First-principles data

| formula | symmetry | system | lab value | theory | computed E$_{g}$ [eV] |
|---|---|---|---|---|---|
| Cu2WO4 | I41/a | - | Cu2WO4 (P1): band gap = 1.97 eV (powder, diffuse reflectance) | r²SCAN | 2.68 |
| CNCl$_{3}$ | Pnma | - | - | r2SCAN+D4 | 4.27 |
| LiK$_{7}$Si$_{8}$ | Pa-3 | - | - | HSE | 2.30 |
| AlNi$_{2}$NaO$_{6}$ | P-31m | - | - | r2SCAN+rVV10 | 1.89 |
| CsFrTe | Pnma | - | - | HSE | 2.36 |
| Ru$_{3}$Ta$_{7}$Y$_{2}$B$_{8}$ | Pmmm | - | - | GGA-PBE | 0.00 |
| Os$_{2}$PdO$_{6}$ | P4$_{2}$/mnm | - | - | GGA-PBEsol | 0.00 |
| NaHCl$_{2}$ | R-3m | - | - | GGA-PBE | 5.40 |
| ScZr2Br2Cl5 | P1 | - | - | HSE | 0.73 |
| PdAgCsBr$_{6}$ | F-43m | - | - | HSE | 0.00 |
| BaCa$_{2}$O$_{6}$ | P6$_{3}$/mcm | - | - | DD-r2SCANH with spin-orbit coupling | 5.65 |
| GeI2Br | C2/m | - | - | HSE | 2.95 |
| NiFeZr$_{4}$ | I422 | - | - | GGA-PBE | 0.00 |
| TiO | Pm-3m | - | - | r2SCAN+U | 0.00 |
| PtNi$_{3}$MgGd | R3m | - | - | r2SCAN+rVV10 | 0.00 |
| ZnNa$_{2}$H$_{4}$ | Cmcm | - | - | HSE | 4.21 |
| Hg3(HF2)F | C2/m | - | - | r2SCAN+D4 | 1.36 |
| V$_{2}$CN | P4/mmm | spin polarization neglected | - | r²SCAN | 0.00 |
| FeCO$_{3}$ (ferrous carbonate) | C2/c | - | - | r2SCAN+U | 3.09 |
| BaTi6S8 | R-3 | no spin | - | GGA-PBE | 0.00 |
| U$_{7}$N$_{6}$Te$_{4}$ | I4/mmm | - | - | GGA-PBE | 0.00 |
| AuNiY$_{2}$ | Amm2 | - | - | r²SCAN | 0.00 |
| Na$_{3}$BO$_{3}$ (trisodium borate) | P-62m | - | - | QSGW | 8.72 |
| Ag$_{3}$VO$_{4}$ (silver orthovanadate) | R3m | - | - | r2SCAN+rVV10 | 0.89 |